Computed values

DFT-r2SCAN predicts that ErRhSi (space group Pnma, No. 62) (remark: metallic, and in good metals electrons carry most of the heat) has a Pugh ratio (K/G) of 1.98, a speed of longitudinal sound waves of 4.99 km/s, a transverse elastic wave velocity v$_t$ of 2.74 km/s, an average sound speed v$_{avg}$ of 3.05 km/s, a characteristic Debye temperature Θ of 350 K and a minimum phonon thermal conductivity of 0.86 W/(m K).

r2SCAN+U predicts that nickelous nitrate (space group Pmn2$_1$, No. 31) has an E(VB) − E(VB−1) in the spin channel of the valence-band maximum of 0.00 eV.

r2SCAN+rVV10 predicts that FHgN (space group P2$_1$/c, No. 14) has an energy above hull (E$_{hull}$) of 101 meV atom⁻¹, a cohesion energy of 2.97 eV per atom, a density of 6.52 g/cm³ and a ΔH$_f$ (incl. SOC) of -0.825 eV per atom.

DFT-r2SCAN predicts that LiPSeS2 (space group C2/m) has an EFG V$_{zz}$ (Li) of 0.153 ×10²¹ V/m², a quadrupole asymmetry parameter for lithium of 0.18, a size of the Li NMR quadrupolar coupling C$_Q$ of 0.148 MHz, a highest NQR transition frequency for Li of 0.074 MHz, an EFG V$_{zz}$ (P) of -3.70 ×10²¹ V/m² and a quadrupole asymmetry parameter for phosphorus of 0.66.

r2SCAN shifted to the HSE06 gap gives B$_3$Ba$_3$InO$_9$ (space group R$\bar{3}$, No. 148) a long-wavelength limit of the optical refractive index n$_∞$ of 1.77, a clamped-ion dielectric permittivity ε(∞) of 3.13, a refractive index at a wavelength of 589 nm of 1.79, a long-wavelength refractive-index anisotropy of 0.007, a Δn at 589 nm of 0.008 and a reciprocal dispersive power of 56.

DFT-r2SCAN predicts that NiSi$_2$Zr (space group Cmcm, No. 63) has a CIELAB lightness L* of 78, a CIELAB red-green coordinate a* of 2, a CIE 1976 b* coordinate of 2 and a chroma (C*$_{ab}$) of 2.

DFT-r2SCAN predicts that BiF$_6$Zn (space group P$\bar{3}$1c, No. 163) has a μ_Bi of 0.03 Bohr magnetons.

DFT-r2SCAN gives Cu$_2$V (space group P6/mmm, No. 191) an imaginary part of the interband dielectric function at 3 eV of 14 and an imaginary part of the interband dielectric function at 5 eV of 7.4.

r2SCAN+rVV10 gives Ce1 Cl6 Se4 (space group P1̄) a ΔE(VB1–VB2) of 0.08 eV.

DFT-HSE06 gives AsBaKS$_4$ (space group P2$_1$/m, No. 11) a calculated band gap E$_g$ of 2.92 eV.

r2SCAN+rVV10 predicts that BeIn$_2$Se$_4$ (space group I$\bar{4}$2m, No. 121) has an energy above hull (E$_{hull}$) of 0.0 meV atom⁻¹, a cohesion energy of 3.61 eV per atom and a density of 5.14 g/cm³.

DFT-r2SCAN predicts that AuPd$_2$PtSc$_4$ (space group R$\bar{3}$m, No. 166) has a nearest-neighbour Sc–Pd distance of 2.80 Å, a nearest-neighbour Sc–Pt distance of 2.82 Å and a nearest-neighbour Sc–Au distance of 2.89 Å.

r2SCAN+rVV10 shifted to the HSE06 gap gives BaNa$_2$SnTe$_4$ (space group I$\bar{4}$2m, No. 121) an ordinary-ray index of refraction at a wavelength of 589 nm of 3.23 and a refractive index along the c axis at 589 nm of 3.09.

r2SCAN+rVV10 predicts that TiP2O6F2 (space group P-3) has a density of states effective mass for electrons of 8.7 m_0, a N$_c$ at 300 K of 6.4e+20 per cm³, an energy separation between the two lowest conduction bands of 0.05 eV, a hole mass of 6.2 m_0, a DOS effective mass m*$_{DOS}$ (holes) of 20 m_0 and a hole effective density of states (Nv) at 300 K of 2.3e+21 per cm³.

r2SCAN shifted to the HSE06 gap predicts that Pu2Te4O11Cl2 (space group P-1) has an E$_{onset}$ (direct absorption, α = 1/μm) of 3.09 eV, a calculated onset energy in excess of the band gap E$_g$ of 0.22 eV, an E$_{onset}$ (direct absorption, α = 10/μm) of 4.72 eV, a direct absorption coefficient at 589 nm of 0.00 per μm and a photovoltaic efficiency limit of a 0.5 μm film from direct optical transitions of 3.5 %.

r2SCAN+U gives tetragonal spinel nickel(II) chromite a first-order pressure coefficient of the electronic gap of -7.3 meV/GPa, a calculated band-gap deformation potential dE_g/d ln V of 1.35 eV, a calculated derivative of the smallest direct gap with respect to ln V of 1.62 eV, a d ln μ/d ln V of the magnetic moment μ of 0.22 and a bulk modulus under hydrostatic loading of 185 GPa. In experiments on it, the bulk modulus is 183 GPa (powder, 300 K, synchrotron XRD in helium-loaded diamond-anvil cell).